| Crystal | Space group | Theory | E_f [eV per atom] | expt. |
|---|---|---|---|---|
| orthorhombic YTe₃ (yttrium telluride) | Cmcm | DFT-LDA | -1.0 | - |
| monoclinic Rb₂Zn₃Se₄O₁₂ | P2₁/c | optB86b-vdW | -1.3 | - |
| hexagonal Ga₃Pr₃Ge₂O₁₀S₃ | P6̄2c | optB86b-vdW | -2.2 | - |
| B2 YRh | Pm-3m | vdW-DF3-opt2 | -0.9 | formation enthalpy -152 kJ/mol |
| tetragonal CeCu₂Si₂ (cerium copper silicide) | I4/mmm | vdW-DF-cx | -0.6 | - |
| rhombohedral CrF₃ (chromium fluoride) | R3̄c | PBE0 | -3.1 | formation enthalpy -1159 kJ/mol (hexagonal, 298 K) |
| cubic intermetallic TmZn | Pm3̄m | vdW-DF3-opt2 | -0.4 | - |
| NaIn(TeO3)2 | Pbca | BEEF-vdW | -1.3 | - |
| tetragonal intermetallic HoAu₂ | I4/mmm | HSE06, corrected for spin-orbit coupling | -0.9 | - |
| Bi2Ge3O9 | P63/m | r²SCAN, corrected for spin-orbit coupling | -1.6 | - |
| chalcopyrite GaCuSe₂ | - | r²SCAN+D3 | -0.6 | formation enthalpy -316.6 kJ/mol |
| perovskite MgKF₃ | - | r²SCANh | -3.6 | - |
| rock-salt CsF | - | vdW-DF2 | -2.9 | formation enthalpy -530.8 kJ/mol (B1, 298 K) |
| elpasolite BiNaCs₂Cl₆ | - | PBE+D3 | -1.8 | - |
| cubic Co₃O₄ (cobalt oxide) | Fd3̄m | optB86b-vdW | -1.2 | formation enthalpy -891 kJ/mol |
| ilmenite-type TiMgO₃ | - | r²SCANh | -3.3 | formation enthalpy -1571.8 kJ/mol (298 K) |